First-principles data

r²SCAN+D3(BJ) run on 1T-SnSSe, uniaxial strain ∥ [11-20]: +3% (remark: doubtful: two programs disagree under rev-vdW-DF2) finished: lattice constant c = 6.026 angstrom
DFT (r2SCAN) run on yttrium rhodium germanide (Y2Rh3Ge) (R-3m) finished: room-temperature resistivity = 27.1 uOhm cm
EAM (force field) run on W-Mo-Pt compound WMo2Pt (P42/mmc) finished: bulk modulus B0 = 282 GPa
DFT (r2SCAN) run on InAl3Sb2P2 (P3m1), uniaxial strain ∥ [1-100]: +1.5% finished: lowest optical phonon frequency at Γ (imaginary shown as negative) = 42.24 cm⁻¹
PET-MAD-S 1.6 (machine-learned potential) run on zirconium niobium nitride (ZrNbN2) (P-6) finished: G_VRH = 150.2 GPa, E_VRH = 374.8 GPa, elastic stiffness coefficient c11 = 428.0 GPa, elastic stiffness coefficient c12 = 178.9 GPa, elastic stiffness coefficient c13 = 121.3 GPa, elastic stiffness coefficient c33 = 527.9 GPa
PET-MAD-S 1.6+D3(BJ) (machine-learned potential) run on scandium lead tantalum oxide (ScPb2TaO6) (Amm2) finished: G_VRH = 55.31 GPa, E_VRH = 143.8 GPa, Hill-averaged Poisson ratio = 0.299, longitudinal sound velocity vl (polycrystalline) = 4.643 km s⁻¹, polycrystalline transverse sound velocity = 2.484 km s⁻¹, elastic Debye temperature θD = 345.7 K
DFT-PBEsol run on Fe2SiGe (P4/mmm) (remark: without LO-TO splitting) finished: top zone-centre optical mode = 349 cm⁻¹
DFT (LDA) run on Ca2Zn4S5Se (P3m1) finished: direction-averaged hole mass mh (harmonic mean) = 0.435 m_e
PET-OMat-S (machine-learned potential) run on rubidium sodium zinc selenide (RbNaZnSe2) (I-4m2) finished: average volume per atom = 28.2 Å³/atom
SevenNet-0+D3(BJ) (machine-learned potential) run on lithium metathioborate (LiBS2) (I-42d) finished: lowest optical phonon frequency at Γ (imaginary shown as negative) = 117.0 cm⁻¹
r²SCAN+D3(BJ) run on AgNCO (P21/m), -1.5% uniaxial strain along [100] finished: cell parameter a = 3.244 angstrom, cell parameter along the b axis = 6.183 angstrom, lattice constant c = 5.623 angstrom, mass density = 4.418 g/cm3, mean nearest-neighbor separation = 1.422 angstrom, minimum first-shell distance around Ag = 2.115 angstrom; vs observed: AgNCO (P21/m): a = 5.474, b = 6.378, c = 3.417 Å (neutron powder diffraction, on the paper's own axes); unstrained AgNCO (P21/m): density 4 g/cm³ (293 K)
WC run on CdZn3S3Te (Cm) finished: enthalpy of formation = -0.57 eV per atom